Computed values

## B20 RuSi
DD-r²SCANH with spin-orbit coupling results
calculated electronic band gap: 0.3 eV
measured: band gap = 0.31 eV (activated resistivity)

## AgZn2GaSe4 (I-42m)
DD-RSH-CAM with spin-orbit coupling results
calculated electronic band gap: 2.3 eV

## CuZr$_2$GeSi$_3$ (Cmcm)
r2SCAN results
calculated electronic band gap: 0.0 eV

## ordered Ga$_{0.2}$Al$_{0.8}$Sb (R3m)
HSE06 results
calculated electronic band gap: 1.3 eV
measured: Ga0.2Al0.8Sb (alloy, F-43m): band gap = 1.49 eV (300 K, cast ingot, p-type 8.6e17 to 2.8e18 cm-3, optical)

## X2-Sc$_2$SiO$_5$
an optimally tuned hybrid results
calculated electronic band gap: 7.5 eV

## rhombohedral Sb$_2$Te$_3$ (R$\bar{3}$m)
vdW-DF-cx results
calculated electronic band gap: 0.0 eV
measured: band gap = 0.3 eV (rhombohedral)

## copper manganese aluminum selenide (Cu₂MnAlSe₄) (I4̄, #82)
HSE06 results
calculated electronic band gap: 0.0 eV

## SrGa$_5$ intermetallic (P6/mmm)
r2SCAN results
calculated electronic band gap: 0.0 eV

## Li2VF4 (Imma)
r²SCAN+U results
calculated electronic band gap: 3.4 eV

## In$_2$Ba$_4$Te$_2$Se$_5$ (P4/mbm)
HSE06 results
calculated electronic band gap: 2.7 eV

## Y$_5$Si$_3$N$_9$ (Cmce)
HSE06 results
calculated electronic band gap: 3.0 eV

## BeGeP$_2$ (I$\bar{4}$2d)
evGW0 results
calculated electronic band gap: 1.9 eV